Calculations on tetragonal Cu2AsO4 (#141) with DFT (r2SCAN) yield a mean atomic volume of 11.3 Å³/atom.
With DFT (r2SCAN), we obtain for cubic Ti-Ni-Cu-Sn compound TiNiCuSn (#216) a shear modulus of elasticity of 48 GPa and an elastic modulus of 130 GPa.
With DFT (r2SCAN), we obtain for a neutral O vacancy in Ag7Zr4O12 (P31m) (O-rich) a ΔE_f of 0.90 eV.
Calculations on orthorhombic NbMo3B5 (niobium molybdenum boride) (#63) with revTPSS yield a net magnetic moment μ of 0.00 μB per atom.
Calculations on the (01-12) surface of Ca2Pd3Ag14 (R-3m) with DFT (r2SCAN) yield a γ_surf of 0.99 J/m^2.
Calculations on monoclinic CsCe24O48 (cesium cerium oxide) (#12) with DFT (r2SCAN) yield a mean atomic volume of 15.0 Å³/atom.
Calculations on orthorhombic TaMn2Co3Sb3 (tantalum manganese cobalt antimonide) (#44) with DFT (r2SCAN) yield a mean atomic volume of 17.0 Å³/atom.
Calculations on a neutral Sc vacancy defect (VSc) in cubic Sc-Hf-Co compound ScHf3Co2 (#227) (μ_Sc at the Sc-rich limit) with DFT (r2SCAN) yield a ΔE_f of 1.79 eV.
With HSE06+D3, we obtain for AgI (C2/c) a net magnetic moment μ of 0.00 μB per atom.
Calculations on orthorhombic Ba2MnO4 (barium manganese oxide) (#62) with DFT (r2SCAN) yield a formation energy per atom of -2.61 eV per atom.
Calculations on trigonal BiAs3O9 (#164) with DFT (r2SCAN) yield a crystal density of 6.07 g/cm^3, a decomposition energy ΔE_d (compound minus competing phases) of 11 meV atom⁻¹ and a cohesive energy per atom of 4.10 eV per atom.
Calculations on orthorhombic Cu2Ga4(NH3)2Se7 (#44) with rev-vdW-DF2 yield a crystal density of 4.43 g/cm^3 and a decomposition energy ΔE_d (compound minus competing phases) of 30 meV atom⁻¹.
Calculations on monoclinic Y11W12SbO48 (#8) with r²SCAN+U yield a formation energy per atom of -2.81 eV per atom.
With band alignment in G0W0 (on r²SCAN's bands), we obtain for a (01-12)-oriented surface of rhombohedral Ba3TeO6 (#148) (remark: about 1.0 eV less on a face of like energy) a G0W0 ionization potential of the most stable surface of 5.43 eV and an E_vac − E_CBM (G_0W_0) of 0.36 eV.
With DFT (r2SCAN), we obtain for Hf2ZrC2N (P63/mmc) a computed bandgap of 0.00 eV.
With DFT (r2SCAN), we obtain for a (0001)-oriented surface of rhombohedral Li2CaHf2N4 (lithium calcium hafnium nitride) (#166) a valence band maximum below the vacuum level of 2.24 eV.
With DFT (r2SCAN), we obtain for a (011)-oriented surface of orthorhombic ScGa3O6 (scandium gallium oxide) (#33) a γ_surf of 1.15 J/m^2.
Experiment gives Cu3AsS4 (Pmn21) a formation enthalpy of -172.2 kJ/mol (powder, 298 K, EMF). With hybrid DFT (HSE06), we obtain for luzonite Cu3AsS4 a formation energy per atom of -0.30 eV per atom.
Calculations on tetragonal CuInTiS4 (copper indium titanium sulfide) (#91) with r²SCAN+rVV10 yield a net magnetic moment μ of 0.00 μB per atom.
With DFT (r2SCAN), we obtain for orthorhombic BaLaGaTaN3 (#63) a shear modulus of elasticity of 51 GPa and an elastic modulus of 130 GPa.
With DFT (r2SCAN), we obtain for the (001) surface of CaSc2O4 (Cmcm) a γ_surf of 1.33 J/m^2.
With DFT (r2SCAN), we obtain for a (001)-oriented surface of tetragonal Sr3Nb2O7 (strontium niobium oxide) (#139) an E_vac − E_F of 1.84 eV.
With r²SCAN+rVV10, we obtain for tetragonal Cd2SF2 (#137) an ionisation energy of a hydrogen-like donor of 28.8 meV, an a_B* of a hydrogen-like donor of 19.8 Å and an effective static dielectric constant seen by a point charge of 12.9.
With DFT (r2SCAN), we obtain for a (010)-oriented surface of orthorhombic NaSiAsTe (#29) a valence band maximum below the vacuum level of 4.11 eV.